Calculated properties

| Formula | Space group | System | Functional | Remark | Result | experiment |
|---|---|---|---|---|---|---|
| InS | R3m, #160 | - | PBE+D3+SOC | doubtful: it includes the strain energy of another functional's geometry | enthalpy of formation -0.69 eV per atom | InS (Pnnm): formation enthalpy -138.1 kJ/mol (298.15 K) |
| MoSeTe | P3̄m1, #164 | ε_biax = -1.2% in the (0001) plane | PBE0@PBE | - | theoretical minimum direct band gap 2.521 eV | - |
| Fe₄O₃F₅ | Amm2, #38 | -2.25% [010] uniaxial strain | DFT (PBEsol) | - | net magnetic moment μ 0.03 μB/atom | - |
| W₃MoGe₃Si₅ | Cm, #8 | - | CHGNet 0.3.0 (machine-learned potential) | - | volume per atom 14.5 Å3/atom | - |
| CrTiCN | Cm, #8 | - | PW91 | - | density of states within about 0.4 eV of the Fermi energy 0.280 states/eV per atom; highest spin magnetic moment among all atomic sites 2.079 μ_B | - |
| chalcopyrite CdSnAs2 | I-42d | - | r2SCAN+D3(BJ) | - | volume per atom 27.9 Å3/atom | - |
| Hf₂WGeO₈ | P2, #3 | - | PET-OMat-S (machine-learned potential) | - | bulk elastic modulus 129 GPa | - |
| CsYAl₈ | C2/m, #12 | - | r2SCAN meta-GGA | - | theoretical energy gap 0.00 eV | - |
| Sr₂H₂ClBr | P4mm, #99 | [110]–[001] shear strain: +6.75% | SevenNet-l3i5 (machine-learned potential) | - | ΔE vs. the undeformed cell 6.304 meV per atom; shear stress 1.406 GPa | - |
| Pt₂NCl | P4₂, #77 | ε_biax = +1.5% in the (001) plane | DFT (PBE) | - | average distance from each atom to its closest neighbor 2.016 angstrom; minimum distance from Cl to its nearest neighbors 2.329 angstrom; longest Cl bond length in the first coordination shell 2.485 angstrom | - |
| Ba2Ag2CSe | P-6m2 | - | DFT (PBE) | - | theoretical energy gap 0.00 eV | - |
| CuBiO₂ | R3̄m, #166 | - | DFT-LDA | - | lowest zone-centre optic mode frequency (negative when imaginary) -94.11 cm^-1 | - |
| FeNiB₂ | Pmn2₁, #31 | -0.75% [100] uniaxial strain | DFT (PBE) | - | longest Ni bond length in the first coordination shell 2.191 angstrom; average transverse strain 0.315 % | - |
| NbSe₂F | Amm2, #38 | at 2 gigapascals | DFT (PBEsol) | - | a 4.065 angstrom; cell length b 9.863 angstrom; lattice parameter c 10.12 angstrom; density ρ 4.417 g/cm³; average distance from each atom to its closest neighbor 2.232 angstrom; minimum distance from Se to its nearest neighbors 2.370 angstrom | - |
| GeSnO₄ | Cmmm, #65 | - | HSEsol | - | theoretical energy gap 2.70 eV | - |
| SnZn₃O₄ | P3m1, #156 | - | DFT (PBE) | doubtful: the gap is so narrow that the bands may be inverted | conduction-band effective mass 0.52 m0 | - |
| BiSmCuO₄ | I4mm, #107 | +1.6% [100] uniaxial strain | DFT (PBE) | - | lattice parameter c 12.61 angstrom; density ρ 8.227 g/cm³; average distance from each atom to its closest neighbor 2.165 angstrom; minimum distance from Cu to its nearest neighbors 1.955 angstrom; longest Cu bond length in the first coordination shell 2.002 angstrom; average transverse strain -0.613 % | - |
| cubic perovskite CaZrO₃ | - | at 1.5 gigapascals | DFT-LDA | doubtful | harmonic mean of the directional hole effective masses 1.202 m0 | - |
| HfZrN₂ | P4/mmm, #123 | - | PET-OMAD-S (machine-learned potential) | - | bulk elastic modulus 255 GPa | - |
| BaMn₄InO₇ | Cmc2₁, #36 | - | r2SCAN meta-GGA | - | highest spin magnetic moment among all atomic sites 4.300 μ_B | - |
| Co₂Ni₃Si₁₀ | I4/mmm, #139 | ε_biax = -1.5% in the (001) plane | PET-OMat-S (machine-learned potential) | - | volume per atom 12.9 Å3/atom | - |
| GeSb₂SeTe₃ | - | 2D sheet | r2SCAN meta-GGA | doubtful | conduction band minimum below the vacuum level 4.24 eV | - |
| Li₃Cr₂Zn₃ | P4mm, #99 | - | DFT (PBE) | - | density of states within about 0.2 eV of the Fermi energy 0.513 states/eV per atom; spin polarisation near the Fermi level -13.73 %; highest spin magnetic moment among all atomic sites 3.670 μ_B | - |
| Ba₄HfZr₃O₁₂ | Im3̄m, #229 | - | MACE-MPA-0 (machine-learned potential) | - | enthalpy of formation -3.42 eV per atom | - |
| Ni₂Cu₃Al | Pm, #6 | ε_biax = +2.4% in the (001) plane | PET-OMat-S (machine-learned potential) | - | ΔE vs. the undeformed cell 11.43 meV per atom; mean in-plane stress σ∥ (positive = tensile) 6.078 GPa | - |
| Ti₂CoNi₃Si₆ | Amm2, #38 | +1% [001] uniaxial strain | DFT (PBEsol) | - | density of states within about 0.4 eV of the Fermi energy 0.331 states/eV per atom; ΔE vs. the undeformed cell 0.385 meV per atom; uniaxial stress (tension positive) 1.072 GPa | - |
| Al₃As₂Sb | I4̄m2, #119 | - | r2SCAN meta-GGA | - | stiffness matrix element C33 104.9 GPa; stiffness matrix element C44 51.14 GPa; VRH Poisson's ratio 0.256; estimated Vickers hardness (empirical correlation) 6.052 GPa; longitudinal sound speed in the polycrystalline material 5.591 km s⁻¹; isotropic aggregate VS 3.203 km s⁻¹ | - |
| BaTiGa₄ | P6/mmm, #191 | - | DFT (PBE) | - | density of states within about 0.2 eV of the Fermi energy 0.821 states/eV per atom; spin polarisation near the Fermi level 30.04 %; highest spin magnetic moment among all atomic sites 0.690 μ_B | - |
| TaPtSe₂Te₂ | P3m1, #156 | - | DFT (PBE) | doubtful: it includes the strain energy of another functional's geometry | enthalpy of formation -0.44 eV per atom | - |
| TaSnC2 | P-4m2 | - | MACE-MPA-0 (machine-learned potential) | - | volume per atom 15.6 Å3/atom | - |
| Zr₂VWSe₈ | - | 2D sheet, +2.4% in-plane biaxial strain | DFT (PBE) | not the ground state | density of states within about 0.2 eV of the Fermi energy 0.620 states/eV per atom; spin polarisation near the Fermi level 38.11 %; highest spin magnetic moment among all atomic sites 1.655 μ_B | - |
| sinoite (Si₂N₂O) | - | -1% [001] uniaxial strain | DFT (PBEsol) | - | a 8.943 angstrom; cell length b 5.527 angstrom; lattice parameter c 4.819 angstrom; density ρ 2.794 g/cm³; average distance from each atom to its closest neighbor 1.669 angstrom; minimum distance from O to its nearest neighbors 1.634 angstrom | Si2N2O (Cmc21): a = 8.843, b = 5.473, c = 4.835 Å (diffraction, on the paper's own axes); unstrained Si2N2O (sinoite, Cmc21): density 2.84 g/cm³ |